Computed values

When Nb₃S₄ (P6₃/m) is calculated with r2SCAN+rVV10, the cell volume per atom is 19.3 Å³/atom.
When ZnAl2Si2 (Pmma) is calculated with r2SCAN, the cell volume per atom is 17.4 Å³/atom.
When Y₅N₄ (C2/m) is calculated with r2SCAN, the cell volume per atom is 16.6 Å³/atom.
When Cs₂TiO₃ (Cmcm) is calculated with r2SCAN+U, the cell volume per atom is 23.5 Å³/atom.
When TiIn₂Sn (P2/m) is calculated with r2SCAN, the cell volume per atom is 22.5 Å³/atom.
When BaCl₂ (R-3m) is calculated with r2SCAN+rVV10, the cell volume per atom is 41.4 Å³/atom. As measured, BaCl2 (Fm-3m) has a volume of 32.95 Å³/atom (diffraction).
We ran r2SCAN on NaCa₆Mn₇Te₁₄ (P2/c) and found that its cell volume per atom is 32.0 Å³/atom.
We ran r2SCAN+rVV10 on MnCuZnP₂ (Pnma) and found that its cell volume per atom is 15.2 Å³/atom.
We ran r2SCAN on CaCuSF (P4/nmm) and found that its cell volume per atom is 15.0 Å³/atom.
We ran r2SCAN on Zr₃O (C2/m) and found that its cell volume per atom is 17.9 Å³/atom. In the lab, Zr3O (R-3c) shows a volume of 17.83 Å³/atom (diffraction).
When Sr₂IrO₅ (Pna2₁) is calculated with r2SCAN, the cell volume per atom is 13.6 Å³/atom.
We ran r2SCAN on Mn₅Sn (P-62m) and found that its cell volume per atom is 15.9 Å³/atom.